First-principles data

crystal & symmetry & method & remark & formation enthalpy [eV per atom] & measured \\
\hline
KLi4NbO5 & P-1 & SevenNet-0 (machine-learned potential) & - & -2.2 & - \\
ordered In$_{0.5}$Ga$_{0.5}$Se$_{0.5}$S$_{0.5}$ & P3m1 & PBE+D3(BJ) & - & -0.6 & - \\
β-BaZn$_{2}$As$_{2}$ & I4/mmm & PET-MAD-S 1.6 (machine-learned potential) & - & -0.8 & - \\
ordered Cd$_{0.75}$Zn$_{0.25}$Te$_{0.25}$S$_{0.25}$Se$_{0.5}$ & Cm & GGA-PBEsol & - & -0.5 & - \\
Ta$_{3}$WN$_{4}$ & P$\bar{6}$m2 & LDA & doubtful: it includes the strain energy of another functional's geometry & -1.3 & - \\
Si$_{2}$CGe & P3m1 & GGA-PBE & doubtful: it includes the strain energy of another functional's geometry & 0.4 & - \\
beta-Si$_{3}$N$_{4}$ & - & WC & doubtful: it includes the strain energy of another functional's geometry & -1.2 & formation enthalpy = -828 kJ/mol, or -1.226 eV/atom (powder, 298.15 K, fluorine combustion calorimetry) \\
LaScTaNbO$_{8}$ & I$\bar{4}$ & GGA-PBE & - & -3.1 & - \\
YScAl2N4 & R-3m & GGA-PBEsol & - & -1.5 & - \\
WO3 & P21/c & GGA-PBEsol & - & -2.2 & WO3 (yellow, P21/c): formation enthalpy = -200.8 kcal/mol (298 K) \\
NiSi$_{2}$P$_{3}$ & Imm2 & optB86b-vdW & doubtful: it includes the strain energy of another functional's geometry & -0.3 & - \\
YSc$_{2}$In$_{2}$N$_{5}$ & R3m & TPSS & doubtful: it includes the strain energy of another functional's geometry & -1.1 & - \\
Be$_{3}$CdS$_{3}$Se & R3m & GGA-PBE & doubtful: it includes the strain energy of another functional's geometry & -0.8 & - \\
rock salt TiN & - & SCAN & doubtful: it includes the strain energy of another functional's geometry & -1.9 & formation enthalpy = -336.6 kJ/mol (NaCl type) \\
YGaO$_{3}$ & R32 & GGA-PBEsol & - & -2.7 & - \\
ZrV2Si6 & C222 & MACE-MPA-0 (machine-learned potential) & - & -0.4 & - \\